Ga3AlN3P [P3m1]
functional: PET-MAD-S 1.6 (machine-learned potential)
cell volume per atom: 13.1 Å³ per atom

GaAl2PAs2 [P3m1], +1% equibiaxial strain in (0001)
functional: PET-OMat-S (machine-learned potential)
cell volume per atom: 23.0 Å³ per atom

CoRu [R-3m]
functional: LDA
remark: not the ground state
magnetic moment per atom: 0.00 Bohr magnetons per atom

W4SeTe7 [P3m1], uniaxial strain ε = -1% along [1-100]
functional: rev-vdW-DF2
remark: doubtful
hole effective mass m_h* harmonically averaged over directions: 1.455 mₑ

MgZnSe2 [R3m]
functional: PET-MAD-S 1.6 (machine-learned potential)
cell volume per atom: 24.5 Å³ per atom

Sn5CuO6 [Pmm2]
functional: SevenNet-0 (machine-learned potential)
remark: doubtful: it includes the strain energy of another functional's geometry
ΔH_f: -1.18 eV/atom

wurtzite InN [P6_3mc]
functional: MACE-MPA-0 (machine-learned potential)
Hill-averaged shear modulus G_H: 52.08 GPa
E_VRH: 135.4 GPa
elastic stiffness constant C11: 189.4 GPa
elastic stiffness constant C12: 87.86 GPa
elastic stiffness constant C13: 69.49 GPa
elastic stiffness constant C33: 183.2 GPa
observed: C12 104 GPa (wurtzite, 300 K); InN (P63mc): C11 225 GPa (film, grazing-incidence inelastic x-ray scattering), C13 108 GPa (film, grazing-incidence inelastic x-ray scattering), C33 265 GPa (film, grazing-incidence inelastic x-ray scattering)

InGa2Al3N6 [Cm], +1.2% biaxial strain in the (010) plane
functional: PBE+D3
average electron effective mass: 0.22 mₑ

NaAgIBr [R3m]
functional: GGA-PBEsol
static dielectric constant ε_0: 10.4

WC-type NbN [P-6m2]
functional: SevenNet-0 (machine-learned potential)
ΔH_f: -0.99 eV/atom
observed: NbN (phase not stated): formation enthalpy -59 kcal/mol, or -1.28 eV/atom (298 K)

TaMoSe4 [P-6m2], uniaxial strain ε = +3% along [11-20]
functional: PBE+D3(BJ)
unit-cell parameter a: 3.357 Å
length of lattice vector c: 12.62 Å
ρ: 7.850 g/cc
avg. NN distance r_NN: 2.553 Å
shortest Ta–X distance (X in the first shell): 2.572 Å
first-shell Ta bond distance (max.): 2.597 Å

Sc3AlO6 [R3]
functional: GGA-PBE
ρ: 3.868 g/cc
avg. NN distance r_NN: 1.990 Å
unit-cell parameter a: 5.238 Å
length of lattice vector c: 13.97 Å
mean Sc-site bond distance (CN = 6): 2.141 Å

Mg2ZrTiO6 [I4/m]
functional: MACE-MPA-0 (machine-learned potential)
cell volume per atom: 11.8 Å³ per atom

Au7Ag3Sn2Bi3 [P3m1], at 4.5 GPa
functional: GGA-PBE
density of electronic states g(E) within roughly 0.4 eV on either side of the Fermi level: 0.344 states/eV per atom

ZrN [P6_3/mmc], +3% equibiaxial strain in (0001)
functional: r²SCAN
remark: without LO-TO splitting
highest phonon wavenumber at q = 0 (without LO–TO splitting): 616 cm⁻¹

MnS [R-3m]
functional: r²SCAN
calculated band gap: 1.45 eV

Rb4SnS4 [P-43m]
functional: GGA-PBEsol
minimum optical phonon frequency ω_min at the Γ point (imaginary modes negative): 34.24 cm⁻¹
average electronic part of the relative permittivity: 3.678
static refractive index n(0) averaged over directions: 1.918
birefringence Δn (n_e − n_o): 0.000

TiSiO4 [F-43m]
functional: GGA-PBEsol
minimum optical phonon frequency ω_min at the Γ point (imaginary modes negative): 18.82 cm⁻¹
average electronic part of the relative permittivity: 2.597
static refractive index n(0) averaged over directions: 1.612
birefringence Δn (n_e − n_o): 0.000

In3GaSb2P2 [Cmm2], pressurized to 3 GPa
functional: GGA-PBEsol
cell volume per atom: 26.9 Å³ per atom

HfN [P6_3/mmc]
functional: GGA-PBE
remark: without LO-TO splitting
highest phonon wavenumber at q = 0 (without LO–TO splitting): 646 cm⁻¹

Pb4C3Ge [R3m]
functional: rev-vdW-DF2
density of electronic states g(E) within roughly 0.2 eV on either side of the Fermi level: 0.224 states/eV per atom

Mg3CdCu4O8 [Pm]
functional: MACE-MPA-0 (machine-learned potential)
bulk modulus B: 105 GPa

CoSi2 [I4/mmm]
functional: r²SCAN
density of electronic states g(E) within roughly 0.2 eV on either side of the Fermi level: 0.288 states/eV per atom
average Fermi velocity: 6.894 10⁵ m/s

TiZrN2 [P4/mmm], pressurized to 2 GPa
functional: PET-MAD-S 1.6 (machine-learned potential)
cell volume per atom: 10.9 Å³ per atom

CdSmPd [P-62m]
functional: GGA-PBEsol
magnetic moment per atom: 1.98 Bohr magnetons per atom

WMoO6 [P4cc], uniaxial strain ε = +0.75% along [001]
functional: AM05
remark: doubtful
hole effective mass m_h* harmonically averaged over directions: 1.786 mₑ

Al3Cu5 [P2/m]
functional: LDA
density of electronic states g(E) within roughly 0.2 eV on either side of the Fermi level: 0.236 states/eV per atom

Ta [Im-3m]
functional: r²SCAN
cell volume per atom: 18.1 Å³ per atom
observed: volume 18.01 Å³/atom (diffraction)

TiO2 [P3_121]
functional: revPBE
ΔH_f: -3.04 eV/atom
observed: TiO2 (phase not stated): formation enthalpy -226 kcal/mol (298 K)

Pt4S4SeTe3 [R3m]
functional: GGA-PBEsol
cell volume per atom: 24.0 Å³ per atom

zinc blende CdTe [F-43m]
functional: r²SCAN
calculated smallest direct gap: 1.150 eV
observed: band gap 1.44 eV (β, 300 K)

PbSnTe2 [Pmma], -0.5% equibiaxial strain in (001)
functional: optB88-vdW
cell volume per atom: 35.2 Å³ per atom